Within LDA, ZnNbF6 (P312) (at 5 GPa) is found to have a calculated band gap of 0.00 eV. Within PBEsol, D019 Co3Mo is found to have a calculated band gap of 0.00 eV. Within HSE06, Al5AsSb4 (Imm2) is found to have a calculated band gap of 1.59 eV. Within HSE06, Na4Se3S (P3m1) is found to have a calculated band gap of 1.64 eV. Within r²SCAN+SOC, Rb3CsSb2F10 (Amm2) is found to have a calculated band gap of 5.29 eV. FeLaF6 (Fm-3m) (under biaxial strain of +0.8% in the (110) plane) was studied in PBEsol, where its calculated band gap equals 1.46 eV. SnZn2Ru4Ge (P4/mmm) was studied in r²SCAN+D3(BJ)-ATM, where its calculated band gap equals 0.00 eV. Within r2SCAN, Mg4Hg2SeTe5 (P3m1) is found to have a calculated band gap of 0.28 eV. Al2GaScN4 (P-42m) (under biaxial strain of +0.5% in the (001) plane) was studied in DD-PBE0, where its calculated band gap equals 4.35 eV. GeVAsO6 (P312) was studied in r2SCAN, where its calculated band gap equals 0.00 eV. GaS (R-3m) (under +0.75% shear between [11-20] and [0001]) was studied in HSE06+D3, where its calculated band gap equals 2.58 eV. As measured, GaS (3-layer polytype, R-3m) has a band gap of 2.55 eV (film, room-temperature photoluminescence). zinc-blende BeSe (F-43m) was studied in GW (G0W0 from HSE06), where its calculated band gap equals 4.15 eV. Experimentally, it has a band gap of 4.2 eV. Y6WO12 (R-3) was studied in HISS+SOC, where its calculated band gap equals 5.15 eV. Within rVV10, CuC2N3 (Cmcm) (under biaxial strain of +1% in the (010) plane) (remark: doubtful: it relaxed to a cell whose proportions differ from the given one's by over 8%) is found to have a calculated band gap of 2.03 eV. Bi3Ca6IBr2 (C2/m) was studied in ωB97X, where its calculated band gap equals 4.91 eV. Within HSE06, NiBaO2 (Cmcm) is found to have a calculated band gap of 2.77 eV. Within HISS, In2Ga2S3Se (R3m) is found to have a calculated band gap of 2.08 eV. Within r2SCAN, AuAgIr2Hf8 (I4/mmm) is found to have a calculated band gap of 0.00 eV. B7NAs6 (I-4m2) was studied in DD-RSH-CAM, where its calculated band gap equals 0.97 eV. Within HSE06, AlGaBAs3 (P3m1) (under biaxial strain of +1.5% in the (0001) plane) is found to have a calculated band gap of 0.90 eV. Within DSH, MgZn2Se3 (Cm) is found to have a calculated band gap of 3.36 eV. Fr6Se2IBr (P-6m2) was studied in r²SCAN+D4, where its calculated band gap equals 1.74 eV. Within HISS, PbSnGeCSi8 (P1) (remark: doubtful) is found to have a calculated band gap of 0.49 eV. CoWZrSi2 (I-4m2) (under biaxial strain of -1.5% in the (110) plane) was studied in PBEsol+DMFT, where its calculated band gap equals 0.00 eV. KNaO (P4/nmm) was studied in DD-RSH-CAM, where its calculated band gap equals 5.39 eV. Within rSCAN, BaPtGaSn2 (Fmm2) is found to have a calculated band gap of 0.00 eV. CdS (R3m) was studied in DD-RSH-CAM, where its calculated band gap equals 2.69 eV. In the lab, CdS (P63mc) shows a band gap of 2.42 eV. CuTlS (P4/nmm) was studied in LDA (remark: doubtful: the gap is so narrow that the bands may be crossed or inverted), where its calculated band gap equals 0.03 eV. Within GW (G0W0 from PBE), In2SiS (I-42d) is found to have a calculated band gap of 1.07 eV. CaHSCl (P63mc) (constrained to the SrHSCl lattice) was studied in HSE06, where its calculated band gap equals 5.19 eV. ZnBeI3Br (P1) was studied in HSE06+D3(BJ), where its calculated band gap equals 4.30 eV. AlGaAg2O4 (P-6m2) was studied in vdW-DF-cx, where its calculated band gap equals 1.03 eV.